DFT-PBE predicts that tetragonal Ni-Ga-Zn compound NiGaZn₂ [P4/mmm] has a wavenumber of the lowest-lying optical phonon at the Brillouin zone centre (negative if imaginary) of 45.73 cm-1.
DFT (LDA) gives a free-standing 2D crystal of neodymium lanthanum selenide (NdLaSe₆) (remark: doubtful) a WF of 5.9 eV.
DFT-PBEsol predicts that monoclinic Nb-Zr-Re compound Nb₂ZrRe [P2/m] has a N(E) within ~0.2 eV of EF of 0.966 states/eV per atom and an average electron speed at the Fermi level of 4.439 10⁵ m/s.
GW (G0W0@PBE) predicts that HfZrO4 [Pc] has a calculated direct band gap of 5.729 eV.
PET-OMat-S (machine-learned potential) gives cubic LaAlO₃ (ε_[001] = +2%, uniaxial) a volume per atom of 11 A^3/atom. Experimentally, unstrained LaAlO3 (Pm-3m) has a volume of 11.11 Å³/atom (diffraction).
HSE06+D3(BJ) predicts that trigonal Hg₆SSe₅ [P3m1] has a calculated bandgap of 0.0 eV.
DFT-PBE predicts that Ga7AlAs8 [Cm] (+1% biaxial strain in the (100) plane) (remark: doubtful: the gap is so narrow that the bands may be inverted) has a hole effective mass (harmonic mean over directions) of 0.045 mₑ.
DFT-PBEsol gives tetragonal calcium manganese selenide (CaMnSe₃) [I4/m] (biaxially strained by +1.5% in the (110) plane) (remark: not the ground state; doubtful: the cells may differ in a second way, such as a distortion that only some of them made, so their differences needn't come from the stated change) a net magnetization of 0.1 μB/atom.